Computed values

DFT-r2SCAN predicts that Ga2S3 (gallium(III) sulfide) in #167 has a volume of 18.2 Å^3/atom. Experimentally, Ga2S3 (Cc) has a volume of 21.34 Å³/atom (294 K, diffraction).
DFT-PBEsol predicts that Y4Se3S in #221 has a computed energy gap of 0.00 eV.
DD-r2SCANH gives RbYS2 in P63/mmc a computed energy gap of 4.03 eV. As measured, RbYS2 (R-3m) has an optical gap of 4.04 eV (at room temperature, from photoluminescence excitation spectra, on an Eu-doped single crystal).
MACE-MPA-0 (machine-learned potential) predicts that InBr2I in #194 (remark: doubtful: it relaxed to a cell whose proportions differ from the given one's by over 8%; without LO-TO splitting) has a maximum zone-center phonon frequency (no LO-TO splitting) of 200 cm-1.